DFT results

Q: What does r²SCAN+rVV10 give for Cu5Ni [C2/m]?
A: The volume per atom is 11 Å³ per atom.

Q: What does rVV10 give for VN2S6 [R3] (ε_biax = +1.5% in the (0001) plane)?
A: The volume per atom is 18 Å³ per atom.

Q: What does PBEsol+D3(BJ) give for AlGa2InSb4 [Amm2] (remark: doubtful: it includes the strain energy of another functional's geometry)?
A: The formation enthalpy is 0.0 eV/atom.

Task: estimate the SCAN result for Ti2CO [P-3m1] (on the lattice of Ti2CN).
Answer: calculated electronic band gap 0.0 eV

Q: What does DFT (PBEsol) give for GaTi2N [R3m] (at the lattice parameters of Ti2AlN)?
A: The phonon-limited in-plane resistivity ρab at 300 K is 18.65 μΩ-cm, the phonon-limited electrical resistivity ρc at 300 K is 40.04 μΩ-cm, the electron-phonon interaction constant lambda is 0.257 and the mean free path of electrons at 300 K is 7.081 nm.

Task: estimate the DFT (r2SCAN) result for Pd4Ru2Sc3Zr3 [I4/mmm] (ε_biax = -1.6% in the (110) plane).
Answer: calculated electronic band gap 0.0 eV

As measured, TaGe2 (CrSi2 type, P6222) has a resistivity of 35 μΩ cm (298 K).
Q: What does DFT (PBEsol) give for TaGe2 [I4/mmm]?
A: The bulk resistivity at room temperature is 10 μΩ-cm.

Task: estimate the DFT (PBEsol) result for ZnAgPd2 [P4/mmm].
Answer: elastic stiffness coefficient c13 149.1 GPa, elastic stiffness coefficient c33 180.6 GPa, elastic stiffness coefficient c44 88.02 GPa, Poisson's ratio from the Hill-averaged bulk and shear moduli 0.356, longitudinal sound speed in the polycrystalline material 4.549 km/s and polycrystalline shear wave velocity 2.151 km/s

Q: What does evGW0@r²SCAN give for Hg2Mg3Se5 [R3m]?
A: The calculated electronic band gap is 1.4 eV.

When unstrained MgTe (F-43m) is measured, the band gap is 3.6 eV.
Q: What does HSE06+D3(BJ) give for MgTe [R-3m] (+1% biaxial strain in the (0001) plane)?
A: The calculated minimum direct band gap is 2.757 eV.

Task: estimate the PET-OMAD-S (machine-learned potential) result for Ru2ZrGe [P4/mmm].
Answer: volume per atom 15 Å³ per atom

Task: estimate the DFT (PBEsol) result for CGe2Si2 [R3m].
Answer: near-Fermi-level density of states (DOS, window half-width ≈ 0.2 eV) 0.168 states/eV per atom, shear modulus (VRH average) 45.82 GPa, Hill Young's modulus EH 117.6 GPa, elastic stiffness coefficient c11 124.9 GPa, elastic stiffness coefficient c12 45.52 GPa and elastic stiffness coefficient c13 71.01 GPa

Task: estimate the DFT (r2SCAN) result for GaCoMg [I4mm].
Answer: longitudinal sound speed in the polycrystalline material 5.285 km/s, polycrystalline shear wave velocity 3.189 km/s and Debye temperature derived from elastic moduli 432.6 K

Q: What does AM05 give for ZnPd4La [Cmmm]?
A: The near-Fermi-level density of states (DOS, window half-width ≈ 0.2 eV) is 0.383 states/eV per atom.

Task: estimate the HSEsol result for Al2Ga2BP5 [R3m] (ε_biax = +1.5% in the (10-10) plane).
Answer: calculated electronic band gap 1.5 eV

Task: estimate the DFT-LDA result for Al5Cu4Ir [P4/m].
Answer: formation enthalpy -0.4 eV/atom

Task: estimate the PET-OMAD-S (machine-learned potential) result for BiCsSeS [Cm].
Answer: shear modulus (VRH average) 17.47 GPa, Hill Young's modulus EH 44.85 GPa, highest phonon frequency at q = 0 for the cell used in the calculation 213.3 1/cm, ΔH_mix relative to CsBiSe2 (R3m) and CsBiS2 (R3m) 5.420 meV/atom, Poisson's ratio from the Hill-averaged bulk and shear moduli 0.284 and longitudinal sound speed in the polycrystalline material 3.108 km/s

Task: estimate the DFT (PBEsol) result for In2ScRbCl6 [R3].
Answer: lowest ω_opt(Γ) (< 0 if imaginary) 41.44 1/cm, mean high-frequency relative permittivity 3.619 and directionally averaged long-wavelength refractive index 1.902

Q: What does SG4 give for MgLa3O [Pm-3m]?
A: The B0 is 60 GPa.

Task: estimate the DFT (PBEsol) result for InRhCuHf [F-43m].
Answer: bulk resistivity at room temperature 41 μΩ-cm

Q: What does DFT (PBEsol) give for Na2InGaS4 [I-42m]?
A: The static relative permittivity is 8.

Task: estimate the DFT-LDA result for CoCu2I4 [I-42m].
Answer: calculated electronic band gap 0.2 eV

Task: estimate the DFT (r2SCAN) result for GaRuV [I4mm].
Answer: volume per atom 14 Å³ per atom

As measured, As2Se3 (C2/m) has a = 13.37, b = 3.73, c = 9.31 Å (powder, diffraction, on the paper's own axes). As measured, As2Se3 (amorphous) has a density of 4.63 g/cm³.
Q: What does r²SCAN+D3(BJ) give for As2Se3 [C2/m]?
A: The lattice parameter a is 13.64 Å, the unit-cell parameter b is 3.730 Å, the unit-cell edge length c is 9.489 Å, the density is 5.338 g/cm³, the average nearest-neighbor distance ⟨dNN⟩ is 2.480 Å and the β (conventional cell) is 94.89 °.